First-principles data

At the DFT-PBEsol level, tetragonal Nb$_2$Cr$_2$CN (space group P4mm) shows a cell volume per atom of 11 Å³ per atom.

At the SevenNet-l3i5 (machine-learned potential) level, trigonal ordered Mg$_{0.5}$Zn$_{0.5}$O (space group P3m1) (-1.5% biaxial strain in the (0001) plane) shows a total energy per atom referenced to zero strain of 3.444 meV per atom and a mean biaxial stress (tension positive) of -3.052 GPa.

At the PBE+D3(BJ) level, monoclinic ordered SnS$_{0.5}$Se$_{1.5}$ (space group Pm) (+2.4% uniaxial strain along [001], other dimensions held) shows an average distance from each atom to its closest neighbor of 2.675 Å, a smallest first-neighbour distance of sulfur of 2.621 Å and a distance from S to its farthest first-shell neighbor of 2.645 Å.

According to DFT-PBEsol, HfTaC2 (space group P4/mmm) (on the lattice of VTaC2) has a density of states within about 0.2 eV of the Fermi energy of 0.244 states/eV per atom, an average v$_F$ of 8.358 10⁵ m/s, a G$_H$ of 304.9 GPa, a Young's modulus E in the Hill approximation of 763.7 GPa, a single-crystal elastic constant C11 of 886.8 GPa and a single-crystal elastic constant C12 of 456.6 GPa. Measurements on unstrained HfTaC2 (alloy, Fm-3m) find a Young's modulus of 523.8 GPa.

At the PBE+U level, Mg2Cr2Ta2O9 (space group C2/c) shows a cell parameter a of 9.138 Å, a unit-cell parameter b of 5.275 Å, a c of 14.58 Å and a lattice parameter β (conventional cell) of 93.90 °.

At the HSE06@PBE level, rhombohedral K$_4$CdP$_2$ (potassium cadmium phosphide) (space group R$\bar{3}$m) (+1.6% uniaxial strain along [11-20], other dimensions held) shows a calculated lowest direct bandgap of 1.505 eV.

At the rev-vdW-DF2 level, trigonal Ge$_2$VSbTe$_5$ (space group P3m1) (-0.5% uniaxial strain along [11-20]) shows a cell parameter a of 4.159 Å, a c of 16.70 Å, a density of 6.367 g/cm3, an average distance from each atom to its closest neighbor of 2.872 Å, a smallest first-neighbour distance of germanium of 2.881 Å and a distance from Ge to its farthest first-shell neighbor of 3.090 Å.

At the MACE-MPA-0+D3(BJ) (machine-learned potential) level, monoclinic ordered WS$_{1.5}$Se$_{0.5}$ (space group P2$_1$/m) shows a formation energy of -0.9 eV/atom.